## SnSi2O6 (No. 21)
r2SCAN meta-GGA results
V/N: 16.1 Å3/atom

## CuGa5Se8 (No. 111), uniaxially strained by -2.4% along [110]
PET-MAD-S 1.6 (machine-learned potential) results
V/N: 23.6 Å3/atom

## BiMnPtO5 (No. 2)
PBE+U results
V/N: 14.2 Å3/atom

## NaBiTi2O6 (C2/m), -2% biaxial strain in the (100) plane
CHGNet 0.3.0 (machine-learned potential) results
V/N: 15.6 Å3/atom

## cubic manganese hexafluorozirconate
DFT (PBEsol) results
V/N: 17.3 Å3/atom

## SrTiPt2Ga2 (No. 44), P = 2 GPa
PET-OMAD-S (machine-learned potential) results
V/N: 18.6 Å3/atom

## Al2NP (R3m), -3% uniaxial strain along [1-100]
DFT (PBEsol) results
V/N: 14.7 Å3/atom

## Cd5HgS6 (No. 156)
DFT (PBE) results
V/N: 26.7 Å3/atom

## rutile hafnium oxide
r2SCAN meta-GGA results
V/N: 12.4 Å3/atom
measured: HfO2 (P21/c): volume 11.53 Å³/atom (diffraction)

## Na5Cl4Br (No. 166), under biaxial strain of +2.4% in the (11-20) plane
DFT (PBEsol) results
V/N: 23.6 Å3/atom

## Ni5Co3Al8 (Pmmm)
DFT (PBEsol) results
V/N: 11.6 Å3/atom

## BaPbSn2O6 (No. 123), uniaxially strained by -0.5% along [100]
SevenNet-l3i5 (machine-learned potential) results
V/N: 14.4 Å3/atom

## CuSn2ZnO4 (Imm2), at 3 GPa
rev-vdW-DF2 results
V/N: 15.5 Å3/atom

## Rb4AgCl5 (No. 71)
DFT (PBE) results
V/N: 33.8 Å3/atom

## IrCu3Al8 (No. 21), under biaxial strain of -3% in the (010) plane
PET-OMAD-S (machine-learned potential) results
V/N: 14.3 Å3/atom

## PtNi3 (No. 65)
EAM (force field) results
V/N: 11.5 Å3/atom

## Ge2SiC (P-4m2), -2% biaxial strain in the (100) plane
PET-MAD-S 1.6 (machine-learned potential) results
V/N: 15.9 Å3/atom

## Pb2GeSe3 (No. 164), ordered P-3m1 structure with 33% unlike-atom pairs
DFT (PBEsol) results
V/N: 26.0 Å3/atom

## rock-salt strontium oxide (No. 225), P = 4 GPa
PET-MAD-S 1.6 (machine-learned potential) results
V/N: 16.5 Å3/atom
measured: SrO (Fm-3m) at ambient pressure: volume 17.01 Å³/atom (diffraction)

## TiMo3CN3 (No. 156)
r2SCAN meta-GGA results
V/N: 10.1 Å3/atom

## CePdAs (No. 194)
PET-OMat-S (machine-learned potential) results
V/N: 21.5 Å3/atom

## MnZnO2 (No. 156), under biaxial strain of +1.5% in the (0001) plane
DFT (PBEsol) results
V/N: 12.6 Å3/atom

## cubic CsPbCl3 (Pm-3m), +0.8% biaxial strain in the (001) plane
DFT (PBE) results
V/N: 38.0 Å3/atom
measured: unstrained CsPbCl3 (Pm-3m): volume 35.22 Å³/atom (diffraction)

## ZrPd4AuZn2 (No. 166), P = 5 GPa
SevenNet-l3i5 (machine-learned potential) results
V/N: 15.7 Å3/atom

## In5AlN6 (No. 8)
GFN1-xTB (tight binding) results
V/N: 16.5 Å3/atom

## MgZnO2 (P3m1)
PBE+D3(BJ) results
V/N: 12.1 Å3/atom

## bismuth scandate (No. 160), P = 5 GPa
SevenNet-0 (machine-learned potential) results
V/N: 14.2 Å3/atom
measured: BiScO3 (C2) at ambient pressure: volume 13.73 Å³/atom (diffraction)

## Hf3NiSi4 (No. 6), under biaxial strain of +0.75% in the (010) plane
DFT (PBE) results
V/N: 16.5 Å3/atom

## epsilon-iron monosilicide (No. 198), uniaxially strained by -3% along [111]
SevenNet-0 (machine-learned potential) results
V/N: 10.9 Å3/atom

## Ca2HfRuO6 (No. 12)
DFT (PBE) results
V/N: 12.4 Å3/atom

## aluminum diboride (No. 191), under biaxial strain of +0.75% in the (10-10) plane
rSCAN results
V/N: 8.5 Å3/atom

## Hf5Si3 (P63/mcm)
SevenNet-l3i5 (machine-learned potential) results
V/N: 18.6 Å3/atom